Computed values

* Rb2CoNi3F10 (#2): PBE+U cell volume per atom 15 Å³ per atom
* Ag5CuSn2 (#25), ε_[100] = -4.5%, uniaxial: DFT (PBEsol) cell volume per atom 17 Å³ per atom
* Gd3Cu11B4 (#191): PBE+U cell volume per atom 13 Å³ per atom
* Y3Sc4N7 (#12), C2/m ordering, 52% unlike pairs: PET-OMAD-S (machine-learned potential) cell volume per atom 13 Å³ per atom
* fluorite-type NiSi2, under 4.5 GPa: DFT (PBE) cell volume per atom 13 Å³ per atom [measured: NiSi2 (Fm-3m) at ambient pressure: volume = 13.17 Å³/atom (diffraction)]
* CuTiO2 (#166): PET-OMat-S (machine-learned potential) cell volume per atom 12 Å³ per atom
* Ca4SbNbS8 (#12): DFT (PBE) cell volume per atom 25 Å³ per atom
* KI (Fm-3m), at 2 GPa: DFT (PBE) cell volume per atom 40 Å³ per atom [measured: KI (Fm-3m) at ambient pressure: volume = 43.78 Å³/atom (diffraction)]
* Cu (#225): GFN1-xTB (tight binding) cell volume per atom 14 Å³ per atom [measured: volume = 11.60 Å³/atom (diffraction)]
* LiHg3 (#194), under biaxial strain of +3.6% in the (0001) plane: PET-OMat-S (machine-learned potential) cell volume per atom 23 Å³ per atom
* Sn3GeO8 (#25): DFT (PBE) cell volume per atom 12 Å³ per atom
* 10H-ZnS, ε_[0001] = +2.4%, uniaxial: Stillinger-Weber (force field) cell volume per atom 20 Å³ per atom [measured: unstrained ZnS (10-layer polytype, P63mc): volume = 19.76 Å³/atom (diffraction)]